Computed values

| compound | space group | case | functional | volume per atom [A^3/atom] | experimental value |
|---|---|---|---|---|---|
| HfWTiC₃ | P3m1, No. 156 | - | r2SCAN | 11 | - |
| diamond-cubic germanium | - | - | PBE | 24 | volume 22.64 Å³/atom (298 K, diffraction) |
| beta-Pd₃Mg | - | - | PBEsol | 15 | - |
| cadmium(II) sulfide | P6₃/mmc, No. 194 | - | PET-OMat-S+D3(BJ) (machine-learned potential) | 20 | CdS (F-43m): volume 24.81 Å³/atom (diffraction) |
| AlB2-type niobium diboride | - | - | PBEsol | 9 | - |
| wurtzite boron monophosphide | - | +2% uniaxial strain parallel to [0001] | PET-OMat-S (machine-learned potential) | 12 | unstrained BP (F-43m): volume 11.77 Å³/atom (diffraction) |
| 4H-elemental silver | - | relaxed from P63/mmc | PBEsol | 17 | volume 18.04 Å³/atom (diffraction) |
| yttrium hypocarbide | R3̄m, No. 166 | +1.5% uniaxial strain parallel to [0001] | PBE | 23 | unstrained Y2C (R-3m): volume 22.71 Å³/atom (diffraction) |
| α-lithia | - | - | SCAN | 8 | volume 8.19 Å³/atom (diffraction) |
| In2AlN3 | P-3m1 | -1.2% uniaxial strain along [0001] | PET-MAD-S 1.6 (machine-learned potential) | 11 | - |
| lutetium orthoniobate | I4₁/amd, No. 141 | - | PET-OMAD-S (machine-learned potential) | 14 | - |
| alpha-elemental gallium | - | - | PBE+D3 | 20 | volume 19.47 Å³/atom (diffraction) |
| BGaAs₂ | P4̄m2, No. 115 | - | PET-OMAD-S (machine-learned potential) | 18 | - |
| cubic gallium(III) antimonide | - | +2.25% uniaxial strain parallel to [111] | PET-MAD-S 1.6 (machine-learned potential) | 29 | - |
| fluorite-type lutetium dihydride | - | P = 2 GPa | MACE-MPA-0 (machine-learned potential) | 10 | LuH2 (Fm-3m) at ambient pressure: volume 10.62 Å³/atom (diffraction) |
| rock-salt sodium fluoride | - | - | WC | 13 | volume 12.44 Å³/atom (303 K, diffraction) |
| copper | Fm3̄m, No. 225 | P = 3 GPa | PBEsol | 11 | Cu (Fm-3m) at ambient pressure: volume 11.83 Å³/atom (diffraction) |
| Li₃In₂ | R3̄m, No. 166 | - | PBEsol | 18 | volume 19.18 Å³/atom (diffraction) |
| C15 Au₂Bi | - | - | PBEsol | 21 | volume 20.87 Å³/atom (diffraction) |
| Al₂BAs₃ | P3m1, No. 156 | - | PET-MAD-S 1.6 (machine-learned potential) | 20 | - |
| TaRuRhAl | P4mm | - | WC | 15 | - |
| B3 aluminium phosphide | - | - | GFN1-xTB (tight binding) | 21 | - |
| hexagonal close-packed rhenium | - | - | PBEsol | 15 | volume 14.71 Å³/atom (diffraction) |
| rock-salt BaS | Fm-3m | -2.4% biaxial strain in the (110) plane | PBE+D3 | 31 | unstrained BaS (Fm-3m): volume 32.58 Å³/atom (diffraction) |
| NbIn₃ | Fm3̄m, No. 225 | - | PBEsol | 22 | - |
| Ni2In-type Mg2Sn | P63/mmc | - | PBE | 23 | Mg2Sn (Fm-3m): volume 25.80 Å³/atom (diffraction) |
| alpha-CsCl | Pm-3m | - | PBEsol | 34 | volume 35.04 Å³/atom (diffraction) |
| TiNi₂B | Fm3̄m, No. 225 | - | RPBE | 11 | - |
| In2BAs3 | I-4m2 | - | PBEsol | 23 | - |
| 2H-SiC | P63mc | at 2 GPa | GFN1-xTB (tight binding) | 11 | SiC (P63mc) at ambient pressure: volume 10.34 Å³/atom (diffraction) |
| AlB2 | P6/mmm | - | r2SCAN | 8 | - |
| wurtzite ZnS | P63mc | - | Stillinger-Weber (force field) | 20 | volume 19.81 Å³/atom (diffraction) |